Experiment gives unstrained CrSi2 (P6422) a volume of 12.02 Å³/atom (diffraction). DFT-r2SCAN gives CrSi2 (P6422) (+2.4% uniaxial strain along [0001]) a volume per atom of 12 A^3/atom.